WC predicts that SnU in R-3m, rhombohedral (+2.4% uniaxial strain along [0001], other dimensions held) has a theoretical band-gap energy of 0.0 eV. r²SCAN gives c-In2O3 (+1.5% biaxial strain in the (111) plane) a theoretical band-gap energy of 1.5 eV. In experiments on unstrained In2O3 (Ia-3), the optical gap is 3.7 eV (roughly, the onset of strong absorption, above a weak onset, at an unstated temperature). vdW-DF2 predicts that Sc4FeSeS2 in P2/m has a theoretical band-gap energy of 0.0 eV. r²SCANh gives Ga6InP4Sb3 in Cm, monoclinic (+0.5% uniaxial strain along [010]) a theoretical band-gap energy of 0.8 eV. GGA-PBEsol gives ordered In0.5Al0.5Se0.25S0.75 in C2/m, monoclinic a theoretical band-gap energy of 0.0 eV. HSE gives YCuSnS3 in P21/m a theoretical band-gap energy of 2.1 eV. DD-RSH-CAM gives PICl6 in P-421m, tetragonal (at 8 GPa) a theoretical band-gap energy of 4.6 eV. GGA-PBEsol predicts that Bi5InHg2 in Cm, monoclinic has a theoretical band-gap energy of 0.0 eV. HSE06@PBE gives ordered ZnTe0.25S0.25Se0.5 in Cm, monoclinic (+2.4% uniaxial strain along [010], other dimensions held) a theoretical band-gap energy of 1.8 eV. GGA-PBEsol gives hexagonal HfB2 (+1% uniaxial strain along [0001]) a theoretical band-gap energy of 0.0 eV. Measurements on unstrained HfB2 (P6/mmm) find a band gap of 0 eV (a metal, no gap). HSE06+D3(BJ) predicts that SnInTe in R-3m, rhombohedral has a theoretical band-gap energy of 0.3 eV. r²SCAN predicts that Mn6O in P-31m, trigonal (-1.5% uniaxial strain along [11-20]) has a theoretical band-gap energy of 0.0 eV. r²SCAN+SOC predicts that B20 AlPt has a theoretical band-gap energy of 0.0 eV. In experiments on it, the band gap is 0 eV (a metal, no gap). evGW0@PBEsol predicts that ordered AuAl0.25Ga0.75O2 in P1, triclinic has a theoretical band-gap energy of 1.1 eV. rMS-RPBEl gives YPt2Zn3 in P6/mmm a theoretical band-gap energy of 0.0 eV. LDA predicts that P in Pa-3, cubic (at 1.5 GPa) has a theoretical band-gap energy of 0.0 eV. Experimentally, P (bulk phosphorene (black phosphorus)) at ambient pressure has a band gap of 0.3 eV (298 K, bulk).